Formula & Symmetry & Case & Method & Result & lab value \\
\hline
Co$_4$Ni$_4$AsP$_3$ & I4mm & at a pressure of 5 GPa & r2SCAN meta-GGA & cell length a 4.876 Å; c 11.11 Å; density 8.026 g/cm^3; mean NN distance 2.161 Å; shortest bond length from As to its first coordination sphere 2.197 Å; longest As bond length in the first coordination shell 2.516 Å & - \\
MgZnSe2 & P3m1 & - & r2SCAN meta-GGA & cell length a 4.101 Å; c 6.722 Å; density 4.201 g/cm^3; mean NN distance 2.485 Å; shortest bond length from Se to its first coordination sphere 2.457 Å; longest Se bond length in the first coordination shell 2.583 Å & - \\
Pb$_2$SeTe & R$\bar{3}$m & (0001) biaxial strain, ε = +3% & r2SCAN meta-GGA & cell length a 4.629 Å; c 42.62 Å; density 7.822 g/cm^3; mean NN distance 3.192 Å; shortest bond length from Te to its first coordination sphere 3.272 Å; longest Te bond length in the first coordination shell 3.277 Å & - \\
MoIn$_4$ & Im$\bar{3}$m & - & r2SCAN meta-GGA & cell length a 6.358 Å; density 7.175 g/cm^3; mean NN distance 2.753 Å & - \\
YbNi$_4$Cd & F$\bar{4}$3m & - & r2SCAN meta-GGA & cell length a 6.930 Å; density 10.38 g/cm^3; mean NN distance 2.581 Å; shortest bond length from Yb to its first coordination sphere 2.874 Å; longest Yb bond length in the first coordination shell 3.001 Å & a = 6.983 Å \\
Pt3TeS4Se & R3 & - & r2SCAN+D3(BJ) & cell length a 6.337 Å; c 15.52 Å; density 8.490 g/cm^3; mean NN distance 2.430 Å; mean Pt–neighbor distance (6 nearest neighbors) 2.463 Å & - \\
rock-salt ZnO & Fm-3m & -0.5% uniaxial strain along [111] & r2SCAN meta-GGA & cell length a 4.265 Å; density 6.970 g/cm^3; mean NN distance 2.132 Å; shortest bond length from O to its first coordination sphere 2.132 Å; longest O bond length in the first coordination shell 2.132 Å; avg. transverse strain ε$_T$ 0.144 % & ZnO (rocksalt, Fm-3m): a = 4.275 Å (high-pressure phase, zero-pressure cell, X-ray diffraction); unstrained ZnO (rock salt, Fm-3m): density 6.91 g/cm³ \\
SnS$_2$ & R$\bar{3}$m & - & r2SCAN+rVV10 & cell length a 3.661 Å; c 18.07 Å; density 4.342 g/cm^3; mean NN distance 2.570 Å; mean S–neighbor distance (3 nearest neighbors) 2.570 Å & SnS2 (α): density 4.5 g/cm³ \\